| compound | symmetry | case | theory | remark | result | observed |
|---|---|---|---|---|---|---|
| orthorhombic ZrHf₄CN₄ | Imm2, no. 44 | biaxial ε∥ = -2.4%, (001) plane | LAK | - | density of states within about 0.2 eV of the Fermi level 0.261 states/eV per atom | - |
| hexagonal SnCdTi₄C₂ | P6̄m2, no. 187 | biaxial ε∥ = +1.2%, (0001) plane | GGA-PBE | - | density of states within about 0.2 eV of the Fermi level 0.403 states/eV per atom | - |
| Ti4Ru5Ni | P4/mmm | -1.5% biaxial strain in the (110) plane | r2SCAN meta-GGA | - | density of states within about 0.2 eV of the Fermi level 0.487 states/eV per atom; spin polarisation near the Fermi level -14.24 %; largest spin moment on one atom 0.968 μB | - |
| AgCu5Pb2 | Amm2 | - | GGA-PBE | - | density of states within about 0.2 eV of the Fermi level 0.306 states/eV per atom | - |
| HfNi2Si2 | I4/mmm | +1% uniaxial strain along [001] | PW91 | - | density of states within about 0.2 eV of the Fermi level 0.542 states/eV per atom | - |
| 1T-RhTe2 | P-3m1 | - | DFT-LDA | - | density of states within about 0.2 eV of the Fermi level 0.544 states/eV per atom; mean Fermi velocity 6.579 10⁵ m/s | - |
| Ni2Pd2Si3Ge | Pm | on the lattice of Pt2Pd2Si3Ge | DFT-LDA | - | density of states within about 0.2 eV of the Fermi level 0.349 states/eV per atom | - |
| tetragonal WSiC₂ | I4̄2d, no. 122 | biaxial ε∥ = +1%, (001) plane | r2SCAN meta-GGA | - | density of states within about 0.2 eV of the Fermi level 0.639 states/eV per atom | - |
| orthorhombic AlCuPt | Fmmm, no. 69 | - | GGA-PBE | doubtful | density of states within about 0.2 eV of the Fermi level 0.290 states/eV per atom | - |
| trigonal NbHf₂N₃ | P3̄m1, no. 164 | under uniaxial strain of +1.5% in the [0001] direction | GGA-PBE | - | density of states within about 0.2 eV of the Fermi level 0.324 states/eV per atom; uniaxial stress, positive in tension 4.705 GPa | - |
| hexagonal Mo₃TaAs₄ | P6̄m2, no. 187 | under uniaxial strain of +2% in the [0001] direction | GGA-PBEsol | - | density of states within about 0.2 eV of the Fermi level 0.385 states/eV per atom; energy relative to the unstrained cell 5.482 meV/atom; uniaxial stress, positive in tension 5.305 GPa | - |
| tetragonal NbBiPb₂O₆ | P4/mmm, no. 123 | - | MS2 | - | density of states within about 0.2 eV of the Fermi level 0.194 states/eV per atom | - |
| tetragonal Rh₂YSi₂ | I4/mmm, no. 139 | external pressure of 6 GPa | GGA-PBEsol | - | density of states within about 0.2 eV of the Fermi level 0.402 states/eV per atom | - |
| tetragonal PdAs₂ | I4/mmm, no. 139 | biaxial ε∥ = +1.2%, (001) plane | LDA (VWN) | - | density of states within about 0.2 eV of the Fermi level 0.409 states/eV per atom; mean Fermi velocity 7.936 10⁵ m/s | - |
| monoclinic CoFe₃B₄ | Pm, no. 6 | under uniaxial strain of -1.5% in the [010] direction | GGA-PBE | - | density of states within about 0.2 eV of the Fermi level 0.678 states/eV per atom; spin polarisation near the Fermi level -70.70 %; largest spin moment on one atom 1.319 μB; energy relative to the unstrained cell 1.629 meV/atom; uniaxial stress, positive in tension -4.466 GPa | - |
| orthorhombic In₂Zn₃Pt₃ | Pmm2, no. 25 | - | r2SCAN+rVV10 | - | density of states within about 0.2 eV of the Fermi level 0.289 states/eV per atom | - |
| trigonal AlCu₄Co₃ | P3m1, no. 156 | - | GGA-PBEsol | - | density of states within about 0.2 eV of the Fermi level 0.625 states/eV per atom; spin polarisation near the Fermi level -47.00 %; largest spin moment on one atom 1.617 μB | - |
| hexagonal Ni₃Pd₃GeSi₂ | P6̄, no. 174 | biaxial ε∥ = +0.5%, (0001) plane | GGA-PBE | - | density of states within about 0.2 eV of the Fermi level 0.267 states/eV per atom; energy relative to the unstrained cell 0.069 meV/atom; mean in-plane stress, positive in tension 0.547 GPa | - |
| TaNbC2 | P-6m2 | +3% uniaxial strain along [11-20], other dimensions held | DFT-LDA | - | density of states within about 0.2 eV of the Fermi level 0.466 states/eV per atom; mean Fermi velocity 5.825 10⁵ m/s | - |
| monoclinic WHfN | Cm, no. 8 | in the unit cell of TiWN | DFT-LDA | - | density of states within about 0.2 eV of the Fermi level 0.276 states/eV per atom | - |
| orthorhombic MnLaSi₂ | Cmcm, no. 63 | biaxial ε∥ = +3.6%, (100) plane | LAK | - | density of states within about 0.2 eV of the Fermi level 0.484 states/eV per atom; spin polarisation near the Fermi level -22.28 %; largest spin moment on one atom 3.470 μB | unstrained MnLaSi2 (TbFeSi2 type, Cmcm): ordered moment 2.07 μB (for Mn, neutron diffraction) |
| tetragonal HfTiCrN₃ | I4mm, no. 107 | +4.5% shear, axes [110] and [001] | GGA-PBE | - | density of states within about 0.2 eV of the Fermi level 0.379 states/eV per atom; spin polarisation near the Fermi level -1.11 %; largest spin moment on one atom 2.645 μB; energy relative to the unstrained cell 8.082 meV/atom; shear stress 5.665 GPa | - |
| MnP | P63/mmc | on the lattice of MnAs | GGA-PBE | - | density of states within about 0.2 eV of the Fermi level 0.675 states/eV per atom; mean Fermi velocity 3.316 10⁵ m/s; spin polarisation near the Fermi level -15.78 %; largest spin moment on one atom 2.885 μB | unstrained MnP (Pnma): ordered moment 1.3 μB (for Mn) |
| CrCoCuPb | F-43m | - | GGA-PBEsol | - | density of states within about 0.2 eV of the Fermi level 1.233 states/eV per atom; mean Fermi velocity 2.344 10⁵ m/s; spin polarisation near the Fermi level 45.45 %; largest spin moment on one atom 3.053 μB | - |